Simulation summary

Cu1 Zn1 [Pnma] by r²SCAN -> ΔHf -0.10 eV per atom [experiment: Cu1 Zn1 (β′, Pm-3m): formation enthalpy -23.45 kJ/mol (298 K)]
perovskite-type cadmium metagermanate by r²SCAN -> ΔHf -1.56 eV per atom
CaAl2Si2-type BaMg₂As₂, temperature: 300, bands: hse06, carriers: electrons, doping: 19 by AMSET (r2SCAN's bands fitted to HSE06's, with spin-orbit coupling) -> AMSET thermopower at n = 10¹⁹ cm⁻³ and T = 300 K -311 μV/K, AMSET power factor at 300 K and optimal electron doping 34.7 μW/(cm K²), zT_max (n-type, 300 K, assumed κ_lat) 0.62
S2 Se1 Sn3 [P2₁/c] by r²SCAN -> static dielectric constant κ 23.7
triclinic rubidium niobate by r²SCAN -> cell volume per atom 17.5 A^3/atom [experiment: volume 17.24 Å³/atom (diffraction)]
NbSbO4 [Pna21] by GGA-PBEsol -> net magnetization 0.00 Bohr magnetons per atom
Ir2 Tc1 W1 [Pmm2], compare: structure by PBE against the same structure -> ΔE_PBE relative to the trial's reported lower-energy structure 23 meV per atom
lithium hexafluorozirconate (Li₂ZrF₆) [P4₂/mnm] by r²SCAN -> static dielectric constant κ 8.7